First-principles data

crystal	symmetry	theory	B0 [GPa]	experiment
Ca3Zn2Ge4	C2/m	r²SCAN	59	-
La4Co2Ag	Cmcm, No. 63	r²SCAN	42	-
MgCoP4O12	C2/c, No. 15	r2SCAN+U	69	-
In2SiTe	I-42d	r2SCAN+rVV10	48	-
YZrPt2	P2_1/m, No. 11	r²SCAN	136	-
NdIrIn2	Cmcm, No. 63	r²SCAN	96	-
Ru3Sn7	Im-3m, No. 229	r²SCAN	120	bulk modulus 118.1 GPa (powder, synchrotron X-ray diffraction in a diamond anvil cell below 8 GPa)
HfZrZn	Fmmm, No. 69	r²SCAN	111	-
ScCrF6	Fm-3m, No. 225	r2SCAN+U	110	-
Fr2TlBiI6	Fm-3m	r2SCAN+rVV10	16	-
Hf5Mn4Zn	P4/mmm, No. 123	r²SCAN	116	-
Ba3Nb2O2(PO4)4	P-1, No. 2	r²SCAN	54	-
NiIrSi2	Pmc21	r²SCAN	202	-
WMo5	Cmmm, No. 65	r²SCAN	281	-
ordered MgHf0.5Ti0.5Rh2	P4/mmm, No. 123	r²SCAN	175	-
LaCuGa2Al	I-4m2	r²SCAN	88	-
BaZn2F6	C2/m, No. 12	r²SCAN	56	-
LaWGe3	P6_3/mmc, No. 194	r²SCAN	122	-
GaPOSe3	P1, No. 1	r²SCAN	24	-
CuZnF6	P-31c	r²SCAN	54	-
Ti4AlC2	Cmcm, No. 63	r²SCAN	169	-
K2BiF5	Pnma, No. 62	r²SCAN	30	-
MgSi2	R-3m, No. 166	r²SCAN	70	-
NbPt7	C2/m, No. 12	r²SCAN	269	-